DFT results

At the GW (G₀W₀@PBE) level, K2PdC2 (P-3m1, No. 164) shows a calculated band gap of 2.02 eV. When it is measured, the optical gap is 2.55 eV (at the absorption edge's inflection point, at an unstated temperature, by diffuse reflectance, on a powder).

At the MACE-MPA-0 (machine-learned potential) level, Fe3Co2Ni7 (Pmm2, No. 25) shows a compression modulus of 200 GPa.

According to PET-MAD-S 1.6 (machine-learned potential), Ge4C (Imma, No. 74) (remark: without LO-TO splitting) has a maximum zone-center phonon frequency (no LO-TO splitting) of 636 cm⁻¹.

At the PBEsol level, Sn7C (Amm2, No. 38) shows a formation energy from the elements of 0.43 eV per atom.

According to PBEsol, Sr2AlNbO6 (P4/mmm) (remark: doubtful) has a directionally averaged hole effective mass (harmonic mean) of 1.347 mₑ.

According to PET-MAD-S 1.6 (machine-learned potential), w-AlN (-1% uniaxial strain parallel to [11-20]) has an average volume per atom of 10.3 Å³/atom. In the lab, unstrained AlN (P63mc) shows a volume of 10.43 Å³/atom (diffraction).

At the PBEsol level, W3MoO12 (Pmm2, No. 25) ((001) in-plane biaxial strain of +1.6%) (remark: doubtful) shows a strain energy E_s of 9.891 meV atom⁻¹.

At the r2SCAN+rVV10 level, Y4PO4I (C2/m) (remark: doubtful) shows a directionally averaged hole effective mass (harmonic mean) of 0.431 mₑ.